First-principles data

ε-tellurium tetraiodide was studied in r2SCAN+D3(BJ), where its theoretical Eg^dir equals 1.845 eV. Within DFT-r2SCAN, copper(I) dicyanamide (CuC₂N₃) in Pnma (under an applied pressure of 4 GPa) (remark: doubtful) is found to have a direction-averaged hole mass mh (harmonic mean) of 2.326 m0. Within MS2, MnZrO₃ in R3c is found to have a magnetization M of 0.0 μB/atom. Within DFT-PBEsol, CsAgAu₂Se₂ in C2/m ((001) in-plane biaxial strain of +1.6%) is found to have a direction-averaged hole mass mh (harmonic mean) of 0.422 m0, an elastic strain energy of 0.917 meV atom⁻¹ and a half-trace of the in-plane stress tensor (compression negative) of 0.283 GPa. FrRbNaSb in P3̄m1 was studied in TASK, where its theoretical energy gap equals 1.9 eV. CoSnF₆ in R3̄ was studied in DFT-r2SCAN, where its cell volume per atom equals 13 Å³ per atom. In experiments on it, the volume is 13.65 Å³/atom (diffraction). Ga₄AsBi₃ in R3m was studied in MS0 (remark: doubtful: it includes the strain energy of another functional's geometry), where its formation energy from the elements equals 0.0 eV atom⁻¹. Within DFT-r2SCAN, LuCu₅ in P6/mmm is found to have a density of states within about 0.2 eV of the Fermi energy of 0.481 states/eV per atom. Within DFT-r2SCAN, B₅PAs₃Sb in R3m ((101̄0) in-plane biaxial strain of +3%) is found to have a cell volume per atom of 15 Å³ per atom. NpPt₂Ge₂ in I4/mmm was studied in DFT (LDA) (remark: not the ground state), where its density of states within about 0.2 eV of the Fermi energy equals 2.315 states/eV per atom, its spin polarization near EF equals 61.81 % and its largest local magnetic moment (spin contribution) equals 3.518 μB. VTi₅Al₂ in R3̄m was studied in DFT-PBEsol (remark: doubtful: a reported test of magnetic order or of stability may not show what is said of it), where its magnetization M equals 0.4 μB/atom. NiSbO₂ in C222₁ (magnetic moments reversed on every other (001) plane) was studied in DFT (LDA), where its density of states within about 0.4 eV of the Fermi energy equals 0.431 states/eV per atom and its largest local magnetic moment (spin contribution) equals 0.774 μB. ScPtCuAl in F4̄3m was studied in PET-OMat-S (machine-learned potential), where its lowest Γ-point phonon frequency excluding acoustic modes (imaginary reported as negative) equals 79.64 cm-1. KNaLiAg3P2 in R3m (on the lattice of KNaLiAu3P2) was studied in DFT-PBEsol, where its strong optical absorption onset E_onset at 10 μm⁻¹ equals 1.162 eV, its real refractive index (589 nm) equals 3.275, its real refractive index (193 nm) equals 1.066 and its k at 193 nm equals 1.419. Co₂Ag₃Al₂ in C2/m ((001) in-plane biaxial strain of -1.6%) was studied in EAM (force field), where its cell volume per atom equals 15 Å³ per atom. Within PBEsol+D3(BJ), InGaAl₅Sb₇ in R3m is found to have a cell volume per atom of 29 Å³ per atom. Within DFT-r2SCAN, tetraindium tritelluride (In₄Te₃) in Pnnm is found to have a theoretical energy gap of 0.3 eV. Experimentally, it has a band gap of 0.48 eV. Mn₂FeCoC₄ in I4̄ (uniaxially strained by -1.2% along [001]) was studied in DFT-HSE06, where its magnetization M equals 0.7 μB/atom. LiMnBiO in Pmma was studied in WC, where its largest local magnetic moment (spin contribution) equals 2.575 μB. Within DFT-r2SCAN, Pt2Cu3Au3 in Pm (Pm order with 33% unlike pairs) is found to have a cell volume per atom of 15 Å³ per atom. MnIr₂Si in Fm3̄m was studied in TPSS, where its density of states within about 0.2 eV of the Fermi energy equals 0.367 states/eV per atom, its Fermi velocity averaged over the Fermi surface equals 4.018 10⁵ m/s, its spin polarization near EF equals 63.24 % and its largest local magnetic moment (spin contribution) equals 3.610 μB. Within r2SCAN-L, Rb2MnFeC6N6 in Fm-3m (-0.5% uniaxial strain along [111]) is found to have a magnetization M of 0.1 μB/atom. C20H17ClN2O4 in P1 was studied in rVV10, where its cell volume per atom equals 10 Å³ per atom. In experiments on it, the volume is 10.29 Å³/atom (296 K, diffraction). Within DFT-HSE06, KLaSe₂ in R3̄m is found to have a theoretical energy gap of 3.0 eV.